Computed values

r2SCAN predicts that PbCr₂GeO₆ in P4mm has a density of states within about 0.2 eV of the Fermi level of 0.356 states/eV per atom, a spin polarisation near the Fermi level of 100 % and a largest spin moment on one atom of 2.292 μB.
PBEsol predicts that SiHfCN in Cm (remark: doubtful) has a density of states within about 0.2 eV of the Fermi level of 0.119 states/eV per atom.
optB86b-vdW predicts that InBN₂ in P6̄m2 has a density of states within about 0.2 eV of the Fermi level of 0.118 states/eV per atom.
revPBE gives Cr₆ZnGeC₂ in P4/mmm a density of states within about 0.2 eV of the Fermi level of 0.978 states/eV per atom.
LDA gives Ti₄CN₃ in C2/m ((001) in-plane biaxial strain of +1.2%) a density of states within about 0.2 eV of the Fermi level of 0.363 states/eV per atom.
r2SCAN predicts that a two-dimensional (2D) nanosheet of CaGeSe₃ has a density of states within about 0.2 eV of the Fermi level of 0.754 states/eV per atom.
As measured, FeNi (alloy, Fm-3m) has an ordered moment of 2.6 μB (for Fe, neutron diffuse scattering). r2SCAN predicts that FeNi in Pm3̄m has a density of states within about 0.2 eV of the Fermi level of 1.302 states/eV per atom, a mean Fermi velocity of 2.919 10⁵ m/s, a spin polarisation near the Fermi level of -77.43 % and a largest spin moment on one atom of 3.112 μB.
PBEsol predicts that CaF2-type cobalt disilicide ((001) biaxial strain, ε∥ = -4.5%, ε⊥ = 0) has a density of states within about 0.2 eV of the Fermi level of 0.309 states/eV per atom, a mean Fermi velocity of 7.919 10⁵ m/s, an energy relative to the unstrained cell of 77.70 meV/atom and a mean in-plane stress, positive in tension of -24.15 GPa.
optB88-vdW predicts that Pt₂PdNiGe₄ in Pm (under an applied pressure of 3 GPa) has a density of states within about 0.2 eV of the Fermi level of 0.304 states/eV per atom.
optB88-vdW predicts that CoCu₂Ni in Cm (in the unit cell of CoPt₂Ni) has a density of states within about 0.2 eV of the Fermi level of 1.132 states/eV per atom, a mean Fermi velocity of 2.282 10⁵ m/s, a spin polarisation near the Fermi level of -65.54 % and a largest spin moment on one atom of 1.756 μB.
WC predicts that Ni2CuInBi in P3m1 has a density of states within about 0.2 eV of the Fermi level of 0.361 states/eV per atom.
LDA gives 1T-NiTe2 in P-3m1 a density of states within about 0.2 eV of the Fermi level of 0.566 states/eV per atom and a mean Fermi velocity of 5.738 10⁵ m/s.
PBEsol+SOC predicts that La₂Sn in P6₃/mmc has a density of states within about 0.2 eV of the Fermi level of 1.741 states/eV per atom.
revPBE gives WHfS₂Te₂ in P6̄m2 ((0001) in-plane biaxial strain of -1%) a density of states within about 0.2 eV of the Fermi level of 0.536 states/eV per atom.
LDA gives InTe in Fm-3m (+1% biaxial strain in the (001) plane, other dimensions held) a density of states within about 0.2 eV of the Fermi level of 0.438 states/eV per atom, an energy relative to the unstrained cell of 1.661 meV/atom and a mean in-plane stress, positive in tension of 1.208 GPa.
r2SCAN predicts that Ti₅Al₂C₃ MAX phase ((0001) biaxial strain, ε∥ = +3%, ε⊥ = 0) has a density of states within about 0.2 eV of the Fermi level of 0.281 states/eV per atom.